Calculated properties

G0W0@r2SCAN run on Ca2HfO4 (Pbca) finished: computed G₀W₀ gap = 6.93 eV
G0W0@r2SCAN run on GaAl3Ge4As4O24 (Cmm2) finished: computed G₀W₀ gap = 4.62 eV
G0W0@r2SCAN run on NaAlTe2 (I-42d), against: water finished: computed G₀W₀ gap = 3.77 eV
G0W0@r2SCAN run on Cs3Ba2TaO6 (C2/m) finished: computed G₀W₀ gap = 4.28 eV
G0W0@r2SCAN run on Nd2O2(CN2) (P-3m1) (remark: 4f levels left out) finished: computed G₀W₀ gap = 5.62 eV
G0W0@r2SCAN run on chalcopyrite magnesium silicon arsenide (I-42d), against: water finished: computed G₀W₀ gap = 2.09 eV; vs expt.: band gap = 1.83 eV
G0W0@r2SCAN run on KInSe2 (I4/mcm) finished: computed G₀W₀ gap = 3.19 eV; vs expt.: KInSe2 (C2/c): optical gap = 2.71 eV (at an unstated temperature, from a Tauc plot of absorption, on a film)
G0W0@r2SCAN run on BaSr3(O2)4 (Cmmm) finished: computed G₀W₀ gap = 5.51 eV
G0W0@r2SCAN run on Sr2BiAlO6 (P2_1/c), against: water finished: computed G₀W₀ gap = 2.95 eV
G0W0@r2SCAN run on K4Ba8SbAs3O4 (Pm) finished: computed G₀W₀ gap = 2.12 eV
G0W0@r2SCAN run on Lu5Bi3S12 (C2) finished: computed G₀W₀ gap = 3.34 eV
G0W0@r2SCAN run on YMg3BeB27 (Cm) finished: computed G₀W₀ gap = 1.63 eV
G0W0@r2SCAN run on Cs2Mg2SiSe (Pmma) finished: computed G₀W₀ gap = 1.38 eV
G0W0@r2SCAN run on Li6Nb5WOF35 (P1) finished: computed G₀W₀ gap = 8.31 eV
G0W0@r2SCAN run on Cs3BS3 (R-3c) finished: computed G₀W₀ gap = 4.14 eV
G0W0@r2SCAN run on Y2MgGeO6 (Pmc2_1) finished: computed G₀W₀ gap = 5.14 eV
G0W0@r2SCAN run on Sr2AlO3Cl (P4/nmm) finished: computed G₀W₀ gap = 6.46 eV
G0W0@r2SCAN run on Cs3Li2GeAsP2 (P-1) finished: computed G₀W₀ gap = 2.15 eV
G0W0@r2SCAN run on K2Mo3S13 (P31m) finished: computed G₀W₀ gap = 2.78 eV
G0W0@r2SCAN run on corundum-type Mg4Ta2O9 finished: computed G₀W₀ gap = 6.96 eV
G0W0@r2SCAN run on LiMgCd2BeInS6 (P2/m) finished: computed G₀W₀ gap = 3.36 eV
G0W0@r2SCAN run on LiV3O8 (lithium trivanadate) (P2_1/m) finished: computed G₀W₀ gap = 3.01 eV
G0W0@r2SCAN run on SnMoO4F2 (P-1) finished: computed G₀W₀ gap = 5.32 eV
G0W0@r2SCAN run on HgOS (P2_1) finished: computed G₀W₀ gap = 2.19 eV
G0W0@r2SCAN run on Ge8Se7S (P-1) finished: computed G₀W₀ gap = 1.63 eV
G0W0@r2SCAN run on Ta2WMo2O14 (P-1) finished: computed G₀W₀ gap = 3.64 eV
G0W0@r2SCAN run on RbTaNb2O8 (P2/c) finished: computed G₀W₀ gap = 5.68 eV
G0W0@r2SCAN run on SbO2(NO3) (P2_1/c) finished: computed G₀W₀ gap = 4.80 eV
G0W0@r2SCAN run on Ba3AlO4F (I4/mcm) finished: computed G₀W₀ gap = 6.38 eV
G0W0@r2SCAN run on Li2CaS2 (P-3m1) finished: computed G₀W₀ gap = 5.48 eV
G0W0@r2SCAN run on Na3LiPt4As4S8 (P1), against: InP finished: computed G₀W₀ gap = 2.59 eV
G0W0@r2SCAN run on KB5C (P4mm) finished: computed G₀W₀ gap = 2.06 eV